Computed values

Within PBEsol+DMFT at 600 K with a fixed double counting, paramagnetic, Co2NiIn7 (space group I4/mmm) (double counting: fixed, bands: pbesol, kelvin: 600) is found to have a paramagnet's gap by DMFT of 0.0 eV, a mass enhancement by DMFT of 1.58, an electronic heat capacity coefficient γ by DMFT, per formula unit of 25.9 mJ/(mol K²), a paramagnet's largest lasting local moment along one axis by DMFT of 0.49 μB and a largest instantaneous local moment along one axis by DMFT of 1.45 μB.
Within r2SCAN+DMFT at 600 K with a fixed double counting, paramagnetic, orthorhombic MnPd4H (space group C222, orthorhombic) is found to have a paramagnet's gap by DMFT of 0.0 eV, a largest instantaneous local moment along one axis by DMFT of 4.22 μB and a paramagnet's largest lasting local moment along one axis by DMFT of 4.15 μB.
hexagonal CoNiPd2 (space group P-6m2, hexagonal) (double counting: fixed, bands: pbesol, kelvin: 600) was studied in PBEsol+DMFT at 600 K with a fixed double counting, paramagnetic, where its paramagnet's gap by DMFT equals 0.0 eV, its mass enhancement by DMFT equals 3.46, its electronic heat capacity coefficient γ by DMFT, per formula unit equals 140.3 mJ/(mol K²), its paramagnet's largest lasting local moment along one axis by DMFT equals 1.73 μB and its largest instantaneous local moment along one axis by DMFT equals 1.97 μB.
Within r2SCAN+DMFT at 600 K with a fixed double counting, paramagnetic, vaesite (NiS2) (double counting: fixed, bands: r2scan, kelvin: 600) is found to have a paramagnet's gap by DMFT of 0.0 eV. Experiment gives NiS2 (cubic pyrite, Pa-3) a band gap of 0.3 eV (300 K, optical studies).
Within r2SCAN+DMFT at 600 K with a fixed double counting, paramagnetic, KLiMn5Cu2As5 (space group P4/nmm) (double counting: fixed, kelvin: 600) is found to have a paramagnet's gap by DMFT of 0.0 eV, a paramagnet's largest lasting local moment along one axis by DMFT of 3.79 μB and a largest instantaneous local moment along one axis by DMFT of 3.91 μB.
Within r2SCAN+DMFT at 600 K with a fixed double counting, paramagnetic, tetragonal Ti3Mn4GaH (space group P4/mmm, tetragonal) (double counting: fixed, bands: r2scan, kelvin: 600) is found to have a paramagnet's gap by DMFT of 0.0 eV and a largest instantaneous local moment along one axis by DMFT of 2.62 μB.
Co9Al (space group P4/m) (double counting: fixed, bands: r2scan, kelvin: 600) was studied in r2SCAN+DMFT at 600 K with a fixed double counting, paramagnetic, where its paramagnet's gap by DMFT equals 0.0 eV, its paramagnet's largest lasting local moment along one axis by DMFT equals 1.04 μB and its largest instantaneous local moment along one axis by DMFT equals 1.66 μB.
MgCrN2 (space group R-3m) (double counting: following, bands: r2scan, kelvin: 600) was studied in r2SCAN+DMFT at 600 K, paramagnetic, where its paramagnet's gap by DMFT equals 0.0 eV.
Within r2SCAN+DMFT at 600 K with a fixed double counting, paramagnetic, pyrite-type CoTe2 (double counting: fixed, bands: r2scan, kelvin: 600) is found to have a paramagnet's gap by DMFT of 0.0 eV, a paramagnet's largest lasting local moment along one axis by DMFT of 0.55 μB and a largest instantaneous local moment along one axis by DMFT of 1.42 μB. Measurements on CoTe2 (Pnnm) find a band gap of 0 eV (a metal, no gap).
orthorhombic VCrGaN (space group Pmma, orthorhombic) (double counting: following, bands: pbesol, kelvin: 600) was studied in PBEsol+DMFT at 600 K, paramagnetic, where its paramagnet's gap by DMFT equals 0.0 eV, its mass enhancement by DMFT equals 2.93, its electronic heat capacity coefficient γ by DMFT, per formula unit equals 30.0 mJ/(mol K²), its lasting local moment by DMFT equals 1.79 μB and its instantaneous local moment by DMFT equals 2.63 μB.
Within r2SCAN+DMFT at 600 K, paramagnetic, cubic Sr4ScV3O12 (space group Im-3m, cubic) (double counting: following, bands: r2scan, kelvin: 600) is found to have a paramagnet's gap by DMFT of 0.0 eV, a paramagnet's largest lasting local moment along one axis by DMFT of 0.53 μB and a largest instantaneous local moment along one axis by DMFT of 1.49 μB.
tetragonal TiNbFe4Sn2 (space group P4/mmm, tetragonal) (double counting: fixed, bands: pbesol, kelvin: 600) was studied in PBEsol+DMFT at 600 K with a fixed double counting, paramagnetic, where its paramagnet's gap by DMFT equals 0.0 eV, its mass enhancement by DMFT equals 2.00, its electronic heat capacity coefficient γ by DMFT, per formula unit equals 37.5 mJ/(mol K²), its paramagnet's largest lasting local moment along one axis by DMFT equals 0.50 μB and its largest instantaneous local moment along one axis by DMFT equals 1.76 μB.
Ni9Ge (space group P4/mmm) (double counting: fixed, bands: pbesol, kelvin: 600) was studied in PBEsol+DMFT at 600 K with a fixed double counting, paramagnetic, where its paramagnet's gap by DMFT equals 0.0 eV, its mass enhancement by DMFT equals 1.92, its electronic heat capacity coefficient γ by DMFT, per formula unit equals 115.6 mJ/(mol K²), its paramagnet's largest lasting local moment along one axis by DMFT equals 0.32 μB and its largest instantaneous local moment along one axis by DMFT equals 1.05 μB.
Within PBEsol+DMFT at 600 K with a fixed double counting, paramagnetic, cubic Mg3Ni3Rh8Ga2 (space group Pm-3m, cubic) (double counting: fixed, kelvin: 600) is found to have a paramagnet's gap by DMFT of 0.0 eV, a mass enhancement by DMFT of 1.60, an electronic heat capacity coefficient γ by DMFT, per formula unit of 74.6 mJ/(mol K²), a paramagnet's largest lasting local moment along one axis by DMFT of 0.50 μB and a largest instantaneous local moment along one axis by DMFT of 1.15 μB.
orthorhombic Tc2MnB (space group Cmcm, orthorhombic) (double counting: fixed, kelvin: 600) was studied in PBEsol+DMFT at 600 K with a fixed double counting, paramagnetic, where its paramagnet's gap by DMFT equals 0.0 eV, its lasting local moment by DMFT equals 2.40 μB and its instantaneous local moment by DMFT equals 2.91 μB.
Within PBEsol+DMFT at 600 K with a fixed double counting, paramagnetic, rhombohedral Ca2MnAl3 (space group R-3m, rhombohedral) (double counting: fixed, bands: pbesol, kelvin: 600) is found to have a paramagnet's gap by DMFT of 0.0 eV, a paramagnet's largest lasting local moment along one axis by DMFT of 3.34 μB and a largest instantaneous local moment along one axis by DMFT of 3.51 μB.